r2SCAN+D3(BJ) run on zirconium tetrachloride (ZrCl4) (I-42m), external pressure of 4 GPa finished: mean atomic volume = 25 Å3/atom; vs observed: ZrCl4 (P2/c) at ambient pressure: volume 27.82 Å³/atom (diffraction)
r2SCAN+D3(BJ)-ATM run on As2 Ca4 Cl1 I1 (R-3m) finished: mean atomic volume = 28 Å3/atom
TM run on Al1 Hf1 Rh4 Zn2 (P4/mmm) finished: mean atomic volume = 14 Å3/atom
r2SCAN+SOC run on In4SSe (C2/m) finished: mean atomic volume = 26 Å3/atom
SevenNet-l3i5 (machine-learned potential) run on Cd4BeS5 (I-4m2) finished: mean atomic volume = 24 Å3/atom
r²SCAN run on tiemannite (mercury selenide) finished: mean atomic volume = 30 Å3/atom; vs observed: volume 28.15 Å³/atom (diffraction)
PET-MAD-S 1.6 (machine-learned potential) run on Al6 Ti1 V1 (P4/mmm) finished: mean atomic volume = 15 Å3/atom
LDA run on Hf2S2SeTe (P3m1) finished: mean atomic volume = 23 Å3/atom
r²SCAN run on NaRbS (P42/mmc) finished: mean atomic volume = 33 Å3/atom; vs observed: NaRbS (P4/nmm): volume 27.78 Å³/atom (diffraction)
PET-OMAD-S (machine-learned potential) run on IrAgCu2 (Pmm2) finished: mean atomic volume = 14 Å3/atom
rVV10 run on 4H-tin disulfide finished: mean atomic volume = 24 Å3/atom
HISS run on ZrTa2C (Cmmm) finished: mean atomic volume = 16 Å3/atom